First-principles data

DFT (PBEsol) gives half-Heusler ZrPdSn a cell volume per atom of 20.9 Å³/atom. As measured, it has a volume of 21.05 Å³/atom (diffraction). DFT (PBEsol) predicts that NiPd (space group P-6m2) (1 + 1 superlattice) has a cell volume per atom of 12.8 Å³/atom. MACE-MPA-0 (machine-learned potential) gives ScInGa₂O₆ (space group P-3m1) (1 + 1 superlattice) a cell volume per atom of 11.7 Å³/atom. MACE-MPA-0 (machine-learned potential) predicts that Na₂GeO₃ (space group Cmc2₁) has a cell volume per atom of 14.5 Å³/atom. Experimentally, it has a volume of 13.83 Å³/atom (diffraction). DFT (PBE) predicts that Al₂InGaP₂As₂ (space group R3m) (1 + 1 superlattice) has a cell volume per atom of 23.6 Å³/atom. MACE-MPA-0 (machine-learned potential) gives CoNiSSe (space group P-6m2) (4 + 4 superlattice) a cell volume per atom of 14.1 Å³/atom. DFT (PBE) predicts that Cd₂Hg₂S₂TeSe (space group Pm) (1 + 1 superlattice) has a cell volume per atom of 29.8 Å³/atom. PET-OMat-S (machine-learned potential) gives CdHgSTe (space group Pmm2) a cell volume per atom of 31.4 Å³/atom. MACE-MPA-0 (machine-learned potential) predicts that InAlSbAs (space group P3m1) (2 + 2 superlattice) has a cell volume per atom of 29.6 Å³/atom. PET-OMAD-S (machine-learned potential) predicts that Li₄Ag₂BiSb (space group P-4m2) (3 + 3 superlattice) has a cell volume per atom of 18.3 Å³/atom. DFT (PBEsol) gives IrPt (space group P-6m2) (1 + 1 superlattice) a cell volume per atom of 14.6 Å³/atom. SCAN predicts that NbPbSi₂C₂Sn₂ (space group Pm) (1 + 1 superlattice) has a cell volume per atom of 18.5 Å³/atom.